DFT results

AsBiLi2S6Sn (P3, #143) by DFT-LDA -> electron effective mass 0.39 m_e
Ge2Si3 (R3m, #160), -2.4% biaxial strain in the (0001) plane by MACE-MPA-0 (machine-learned potential) -> volume 20.8 A^3/atom
GaY2N3 (P3m1) by DFT-LDA -> volume 15.3 A^3/atom
N4Ta3W3 (P4mm, #99), +0.75% uniaxial strain along [001] by r²SCAN -> DOS within ~0.2 eV of EF 0.258 states/eV per atom, ΔE vs. the undeformed cell 0.808 meV atom⁻¹, uniaxial stress (+ tensile, − compressive) 3.177 GPa
alpha-O3W (P4/nmm, #129) by rev-vdW-DF2 -> energy relative to the P6/mmm phase -32.54 meV atom⁻¹
cubic CsSnBr3 (Pm-3m) by MACE-MPA-0 (machine-learned potential) -> volume 40.8 A^3/atom
AgAuCuIn (P3m1, #156) by GGA-PBEsol -> E_form 0.08 eV per atom
Al4P3As (I-42m), +0.5% biaxial strain in the (001) plane by GGA-PBEsol -> cell length a 5.550 Å, cell length c 10.98 Å, D_calc 2.707 g/cc, nearest-neighbor distance averaged over all atoms 2.383 Å, shortest P–neighbor distance in the first coordination shell 2.371 Å, largest P–ligand distance in the first coordination shell 2.381 Å
MgO2Zn (C2, #5), +0.75% uniaxial strain along [010] by GGA-PBEsol -> computed Eg 1.82 eV; vs observed: MgO2Zn (alloy, P63mc): band gap 4.5 eV (film)
AlAs2Ga (Cm, #8), P3m1 order by GGA-PBE -> D_calc 4.304 g/cc, nearest-neighbor distance averaged over all atoms 2.487 Å
wurtzite AlP (P63mc) by CHGNet 0.3.0 (machine-learned potential) -> elastic stiffness constant C44 8.33 GPa, Poisson's ratio (Hill) 0.450, Vickers hardness (empirical model) 1.286 GPa, isotropic aggregate VP 6.376 km/s, vt (polycrystal) 1.923 km/s, Debye characteristic temperature from elastic data 236.9 K; vs observed: AlP (F-43m): microindentation hardness 5.5 GPa, Debye temperature 687 K (300 K)
BiO3Sc (P4mm, #99), at 16 GPa by MACE-MPA-0 (machine-learned potential) (remark: without LO-TO splitting) -> highest-frequency Γ mode without LO–TO splitting 692 cm⁻¹
Al2As4Ga3InP2 (P1, #1), +2% uniaxial strain along [100], other dimensions held by PET-OMat-S (machine-learned potential) -> ΔE vs. the undeformed cell 3.339 meV atom⁻¹, uniaxial stress (+ tensile, − compressive) 2.280 GPa
O6Pb2SnTi (P4/mmm, #123) by GGA-PBE -> computed Eg (direct) 1.702 eV
HfZr3O8 (P-4m2) by HSE06@PBE -> computed Eg 6.15 eV
IK10N3 (P-6m2, #187), +1.2% uniaxial strain along [0001] by GGA-PBEsol -> volume 36.5 A^3/atom
Si4Ti2VZr (Pmmm, #47), at 20 GPa by GGA-PBE -> DOS within ~0.2 eV of EF 0.557 states/eV per atom
CaS3 (Pmm2) by GGA-PBEsol (remark: doubtful: the k-mesh, or the interpolation on it, may be too coarse) -> volume 20.9 A^3/atom
Ni2PdRuSi4 (Pm, #6) by BLYP -> DOS within ~0.2 eV of EF 0.346 states/eV per atom
MgGeO3 (R-3), on the lattice of MgSiO3 by GGA-PBE -> electron effective mass 0.36 m_e
Co3Fe4Pt (P4/mmm, #123), -1% biaxial strain in the (100) plane by GGA-PBE -> DOS within ~0.2 eV of EF 0.962 states/eV per atom, electron spin polarization in an energy window around EF -69.03 %, largest local magnetic moment (spin contribution) 2.821 μ_B, ΔE vs. the undeformed cell 0.741 meV atom⁻¹, avg. in-plane stress (+ = tension) -0.994 GPa
CoCuMn3O6 (R-3c, #167) by PBE+U -> cell length a 9.341 Å, cell length c 10.25 Å
tetragonal BaO3Ti by GLLB-SC (remark: doubtful) -> electron effective mass 0.88 m_e; vs observed: electron mass 6.5 m_e (n-type)
TiW2NbSi4 (Pmm2) by BLYP (remark: doubtful: it relaxed to a cell whose proportions differ from the given one's by over 8%) -> volume 16.1 A^3/atom
Ba2InSbSe5 (Cmc21), +3% biaxial strain in the (001) plane, other dimensions held by HSE06@PBE -> computed Eg 1.23 eV; vs observed: unstrained Ba2InSbSe5 (Cmc21): band gap 1.92 eV (powder)
Ag3In (P-6m2) by GGA-PBEsol -> B0 97 GPa
HfS2Se2Sn (Pm, #6) by PET-OMAD-S+D3(BJ) (machine-learned potential) -> minimum optical phonon frequency ω_min at the Γ point (imaginary modes negative) 53.50 cm⁻¹
ScAg2FeF7 (Imma) by PBE+U -> volume 15.0 A^3/atom
α-quartz GeO2 (P3221) by rigid-ion Morse (force field) (remark: without LO-TO splitting) -> highest-frequency Γ mode without LO–TO splitting 1041 cm⁻¹; vs observed: highest zone-centre phonon 960 cm⁻¹ (Raman)
S2Sb2Te (I4/mmm, #139), at 8 GPa by r²SCAN -> volume 22.8 A^3/atom
C2TaV (P-6m2, #187), -1% uniaxial strain along [0001] by MS2 -> computed Eg 0.00 eV
AgYO2 (R-3m) by mBJ -> electron effective mass 0.45 m_e